First-principles data

Crystal; Space group; System; Theory; Remark; Magnetic moment [μB per atom]; experiment
CrZrCN; P4/mmm; on the lattice of VZrCN; LDA; -; 0.6; -
L12 Ni₃Ge; -; on the lattice of Ni3Si; LDA; -; 0.0; -
Ni; Fm-3m; spins ferromagnetic; PBEsol; -; 0.6; Ni (Fm-3m): saturation moment per atom = 0.62 μB (ground state)
Nb-Mo-Co compound NbMoCo₆; P6̄m2; -; LAK; doubtful; 0.5; -
HfMo₂IrO₈ (hafnium molybdenum iridium oxide); C2/m; -; TPSS; -; 0.2; -
ordered VTa₀.₅Nb₀.₅O₄; C222; -1.5% biaxial strain in the (001) plane; PBE; -; 0.3; -
MnCo2Ge; Fm-3m; -; r²SCAN; -; 1.3; saturation moment per atom = 1.278 μB (saturation magnetisation)
Fe-Bi compound FeBi; Cmcm; -; PBE; not the ground state; 0.0; -
Fe2CoPt2Ir3; Pmm2; -3% biaxial strain in the (010) plane, other dimensions held; PBEsol; -; 0.8; -
TiVO3; R-3; -; r²SCAN; not the ground state; 0.6; -
MnCoB₂ (manganese cobalt boride); Pmn2₁; -; PBE; -; 0.5; Co0.5Mn0.5B (alloy, Pnma): saturation moment per atom = 0.4245 μB (VSM)
Os-Fe-Ni compound OsFeNi₆; C2/m; +1.5% biaxial strain in the (001) plane; PBE; -; 0.6; -